First-principles data

crystal, symmetry, system, observed, method, remark, result
Y₄InBi₃As, P4/nmm, -, -, r²SCAN, -, magnetization M 0.00 μB per atom
antiperovskite Mn₃SnN, Pm3̄m, -, "ordered moment = 2.5 μB (powder, for Mn, 250 K, neutron diffraction), saturation moment per atom = 0.396 μB (perovskite, ferromagnetic, per Mn atom)", r²SCAN, the magnetic order is undecided, maximum local magnetic moment 3.19 μB; μ_0M 0.00 T; magnitude of the spin polarization at the Fermi level 0.00 %; energy change from FM to the most stable non-FM ordering -195 meV per magnetic atom
NiAsSe, Pmn21, -, -, r²SCAN+rVV10, -, formation energy from the elements -0.34 eV atom⁻¹
KAlSi, P6₃/mmc, -, -, r²SCAN, -, atomic volume 28.3 Å³ per atom
Mg₄CoV₃P₁₆O₄₈, P1̄, -, -, r²SCAN+U, the magnetic order is undecided, maximum local magnetic moment 2.64 μB; μ_0M 0.08 T; energy change from FM to the most stable non-FM ordering -1 meV per magnetic atom
ZnSi₂CN₂, P6₃mc, -, -, r²SCAN+rVV10, -, mass density 4.36 g/cc; energy above the convex hull of competing phases 71 meV per atom; E_coh 5.53 eV atom⁻¹
RbCuSc2O4, P-6m2, -, -, HSE06, -, magnetization M 0.00 μB per atom
Zr₃Rh₂In₂, I4/mmm, -, -, PBEsol, -, atomic volume 19.4 Å³ per atom
SrAs₂O₆(101̄2), P6₃/mcm, -, -, r²SCAN, -, IP 7.18 eV
CuS(0001), R3̄m, -, -, the study of adsorption in HSE06+D4 (starting from r²SCAN's structures), -, HSE06-D4 E_ad of H 0.06 eV
Cr₂(TeO₃)₃(0001), P3̄c1, -, -, r²SCAN, -, IP 4.25 eV
Nb₃V₂Ge₃C, P6₃/mcm, -, -, r²SCAN+rVV10, -, formation energy from the elements -0.62 eV atom⁻¹
LuAlO₃, P6₃cm, -, -, HSE06, -, calculated smallest direct gap 5.60 eV; calculated band gap including spin-orbit coupling 5.59 eV
K₂HgCdF₆, P2₁/c, -, -, r²SCAN+rVV10, -, atomic volume 16.4 Å³ per atom
Fe₅AsTe₃, P4mm, -, -, r²SCAN, -, bulk elastic modulus 43 GPa
Ca₈Al₃, P1̄, -, -, r²SCAN, -, atomic volume 32.1 Å³ per atom
K₃Co₁₂Sn₂As₃₄, C2/m, -, -, r²SCAN, -, atomic volume 17.1 Å³ per atom
Dy2O2S, P-3m1, -, -, DD-r²SCANH, 4f levels left out, DD-r2SCANH minimum direct gap minus fundamental gap 0.26 eV
Ba₄GeO(310), Cmcm, -, -, r²SCAN, -, vacuum work function 2.28 eV
Lu₂HfS₅, Cmcm, -, -, HSE06, -, calculated energy gap 2.74 eV
Na₂Ga₂ThSi₃O₁₂, I4₁/acd, -, -, r²SCAN, -, bulk elastic modulus 159 GPa
Ba4Ni4SiO3(PO4)(P2O7)3, P1, -, -, r²SCAN+U, -, formation energy from the elements -2.59 eV atom⁻¹
ThHfPd₆(0001), P6₃/mmc, sites: 2, -, "RPA, on RPBE's structures", -, adsorption energy of CO in the random phase approximation -0.69 eV
Sc2In2S, R-3m, -, -, r²SCAN, -, mass density 5.17 g/cc; energy above the convex hull of competing phases 103 meV per atom; E_coh 4.19 eV atom⁻¹; electronic density of states at the Fermi level N(E_F) 0.56 per eV per atom
BiCuSI₂(0001), P3m1, -, -, r²SCAN+rVV10, may be polar, surface energy per unit area 0.15 J m-2
CuAlP₄, P2₁/c, -, -, r²SCAN, -, mass density 3.13 g/cc; energy above the convex hull of competing phases 63 meV per atom; E_coh 3.80 eV atom⁻¹
MnN(010), Cm, -, -, r²SCAN, "on (010), O next to Mn, H to N", H₂O dissociated-state energy with the fragments next to each other (r2SCAN meta-GGA) -0.21 eV
CsGdO₂, P6₃/mmc, -, -, HSE06, -, maximum local magnetic moment 6.89 μB; μ_0M 0.00 T; energy change from FM to the most stable non-FM ordering -2 meV per magnetic atom
CaCoC2, Amm2, -, -, r²SCAN, -, maximum local magnetic moment 1.07 μB; μ_0M 0.00 T; magnitude of the spin polarization at the Fermi level 0.00 %; energy change from FM to the most stable non-FM ordering -18 meV per magnetic atom
BiZn6IO12, R-3, -, -, r²SCAN+rVV10, -, atomic volume 11.6 Å³ per atom
K5CuSb2, R-3m, -, -, r²SCAN+rVV10, -, formation energy from the elements -0.48 eV atom⁻¹
Zr3MoSi4O16, Pmm2, -, -, HSE06, -, calculated energy gap 2.76 eV